Computed values

## Au$_3$Cu$_2$Ca [P6/mmm, hexagonal]
PET-OMAD-S (machine-learned potential) results
bulk modulus B$_0$: 113 GPa

## TiHfAl$_4$O$_{10}$ [Amm2, orthorhombic]
r²SCAN+D3(BJ) results
remark: doubtful: the cell and its end members may not have kept one structure
mixing energy relative to Al$_2$TiO$_5$ and Al$_2$HfO$_5$ in the Cmcm structure: 3.067 meV per atom

## Y$_2$La$_3$Mg [P4/mmm, tetragonal], -0.75% uniaxial strain along [110]
DFT (PBEsol) results
computed band-gap energy: 0.00 eV

## PbMn$_3$ [P6$_3$/mmc, hexagonal]
DFT (PBEsol) results
isotropic aggregate V$_S$: 2.316 km s⁻¹
Θ$_D$ (elastic): 319.6 K

## beryllium telluride [F-43m, cubic], +1.2% biaxial strain in the (110) plane
HSE06 hybrid DFT results
computed band-gap energy: 2.65 eV
observed: unstrained BeTe (F-43m): band gap = 2.8 eV

## SrHSI [P6$_3$mc, hexagonal], on the lattice of SrHSBr
DFT (PBEsol) results
remark: doubtful: it relaxed to a cell whose proportions differ from the given one's by over 8%; without LO-TO splitting
highest Γ-point phonon frequency: 2586 cm-1

## Hg$_3$STe$_2$ [Imm2, orthorhombic]
HSE06 hybrid DFT results
average volume per atom: 32.0 Å^3/atom

## SiGeS$_2$Se$_2$ [P2$_1$, monoclinic]
HSE06+D3(BJ) results
Hill shear modulus: 10.52 GPa
VRH Young's modulus: 26.60 GPa
frequency of the highest optical mode at Γ in the computed cell: 557.0 cm-1
mixing energy relative to SiSSe and GeSSe in the P21/c structure: -0.050 meV per atom
Poisson's ratio (Voigt–Reuss–Hill average): 0.264

## AlB$_2$N$_3$ [Imm2, orthorhombic], -1.5% uniaxial strain along [010]
HSEsol results
computed direct gap E$_g$,dir: 4.753 eV

## Co$_2$YSiSb [I4mm, tetragonal]
HSE06 hybrid DFT results
remark: doubtful
average volume per atom: 17.7 Å^3/atom

## Cs2HgGeSe4 [I-42m]
DFT (PBEsol) results
average volume per atom: 31.6 Å^3/atom

## antiperovskite InLa$_3$O [Pm-3m, cubic], +2.25% uniaxial strain along [110]
MN15-L results
D(E) averaged from about 0.2 eV below to about 0.2 eV above E$_F$: 0.583 states/eV per atom

## HgCd$_5$O$_6$ [C2/m, monoclinic]
DFT (PBEsol) results
average volume per atom: 13.1 Å^3/atom

## InIr$_2$Hf [I4/mmm, tetragonal]
r²SCAN+SOC results
enthalpy of formation: -0.74 eV per atom

## NiWTi$_2$ [P4/mmm, tetragonal]
r²SCAN-L results
D(E) averaged from about 0.2 eV below to about 0.2 eV above E$_F$: 0.919 states/eV per atom
Fermi-surface average of v$_F$: 3.321 10⁵ m/s

## Ru$_2$LaB$_2$ [I4/mmm, tetragonal]
HSE06 hybrid DFT results
softest optical mode frequency at q = 0 (negative if unstable): 77.07 cm-1

## aluminum monoxycarbide [P-4m2, tetragonal], +1.5% biaxial strain in the (001) plane
revM11 results
computed band-gap energy: 7.43 eV

## ZrHf$_4$S$_9$Te [P3m1, trigonal]
HSE06+D3(BJ) results
computed band-gap energy: 0.00 eV

## NiAs-type aluminum arsenide, -2.4% biaxial strain in the (0001) plane
DFT (PBEsol) results
average volume per atom: 17.5 Å^3/atom
observed: unstrained AlAs (F-43m): volume = 22.67 Å³/atom (diffraction)

## AlV$_5$ [Cmmm, orthorhombic], at 15 GPa
r2SCAN meta-GGA results
distance from Al to its farthest first-shell neighbor: 2.979 Å
dilatation ΔV/V: -7.073 %

## VCu$_3$S$_3$Se [R3m, rhombohedral]
DFT (PBEsol) results
average volume per atom: 19.3 Å^3/atom

## MgRbP [P4/nmm, tetragonal]
BLYP results
remark: doubtful
hole effective mass (harmonic mean over directions): 0.775 m_e

## germanium telluride [Cmc2$_1$, orthorhombic]
r²SCAN+rVV10 results
remark: doubtful: two programs disagree under rev-vdW-DF2
b-axis lattice constant: 14.72 Å

## ZnMgTe$_2$ [R3m, rhombohedral], +0.75% biaxial strain in the (0001) plane
r2SCAN meta-GGA results
computed band-gap energy: 1.80 eV